Ni6MgGe6 (space group P6/mmm), (10-11) slab, film thickness 3.8 Å; r2SCAN; calculated bandgap: 0.00 eV
AgPt, (110)-cut slab, thickness ≈ 8 Å, indexed as {100} in the underlying cubic cell, Cu substituted for the outermost Ag; PBEsol; DOS within ~0.2 eV of E_F: 0.782 states/eV per atom
CuScS2 (space group P3m1); r²SCAN+D3(BJ)-ATM; mean atomic volume: 17.9 Å3/atom; vs lab value: volume 18.40 Å³/atom (diffraction)
Sn4TaTi (space group I4/mcm), substitutional vanadium impurity at the Ta site, 1/4 substitution; rev-vdW-DF2 (remark: doubtful: it includes the strain energy of another functional's geometry); energy of substitution: -0.11 eV
Al6CuRu5 (space group Immm); HSE06; DOS within ~0.4 eV of E_F: 0.291 states/eV per atom
Au5Ba2Sb3 (space group P-4m2); PBEsol; mean atomic volume: 26.6 Å3/atom
Ge2SbS3 (space group P-1), neutral S vacancy (V_S) (next to 1 Ge and 2 Sb), 36-atom supercell; LDA; DOS within ~0.4 eV of E_F: 0.220 states/eV per atom
SrMg2Au (space group Cmcm), (110) surface, 4.1 Å film; r2SCAN; γ_surf: 0.70 J m⁻²
InPbCsCl6 (space group P312), substitutional Sn impurity at the Pb site (Sn_Pb), 1/6 substitution; PBEsol; cell length a: 7.113 Å; c: 7.412 Å; mean distance between the dopant and its 6 nearest neighbours: 2.831 Å; atomic volume change ΔΩ/Ω_0: -0.233 %
Zn5HgS3Te3 (space group P3m1), substitutional In impurity at the Zn site (In_Zn) (site 1 of 5), 1/15 substitution; PBEsol (remark: doubtful: the moment doesn't fit the electron count, so bands are partly filled on this k-mesh); calculated energy separation between the highest filled and lowest empty states: 0.000 eV
Rb2SbSnH (space group P21/m); r2SCAN; mean atomic volume: 35.4 Å3/atom
HgCaO2 (space group P63/mmc), substitutional La impurity at the Ca site (La_Ca), 1/8 substitution; r2SCAN; cell length a: 3.607 Å; c: 12.52 Å; mean distance between the dopant and its 6 nearest neighbours: 2.412 Å; atomic volume change ΔΩ/Ω_0: 2.262 %
Ta2PdTe6 (space group C2/m), neutral Te vacancy (V_Te) (site 1 of 3), 27-atom supercell; rVV10; DOS within ~0.4 eV of E_F: 0.429 states/eV per atom
Al5NiPtBa (space group Imm2), (100) slab, film thickness 10.3 Å; SevenNet-0 (machine-learned potential); γ_surf: 0.83 J m⁻²
IrTaSi (space group Pnma), substitutional Sb impurity at the Si site (Sb_Si), 1/8 substitution; HSE06; energy of substitution: 2.90 eV
Ni2Sc2Si (space group Immm), (100) slab, film thickness 3.9 Å; HSE06 (remark: doubtful: it includes the strain energy of another functional's geometry); γ_surf: 1.86 J m⁻²
InNi2Mg (space group P63/mmc), (10-10) slab, film thickness 3.7 Å; PBEsol; electron work function: 4.54 eV
rock-salt hafnium mononitride; MS-PBEl; DOS within ~0.4 eV of E_F: 0.291 states/eV per atom
MgBaS2O8 (space group R-3); r²SCAN+D3(BJ) (remark: doubtful: it includes the strain energy of another functional's geometry); ΔH_f: -2.31 eV per atom
Ni2Sr2As2N (space group C2/m), substitutional Ge impurity at the As site (Ge_As), 1/8 substitution; rev-vdW-DF2; DOS within ~0.4 eV of E_F: 0.602 states/eV per atom
CsRb4F5 (space group C2/m), (010) surface, 4.0 Å film; HSE06; IP: 6.85 eV
Ga2Pt4HfY (space group P-6m2), (11-20) slab, film thickness 10.7 Å; HISS; calculated bandgap: 0.00 eV
Zn5CuIr2 (space group I4/mmm); r2SCAN; cell length a: 5.345 Å; c: 7.445 Å
AuPt3NiSc (space group R3m); r²SCAN+rVV10; mean atomic volume: 15.8 Å3/atom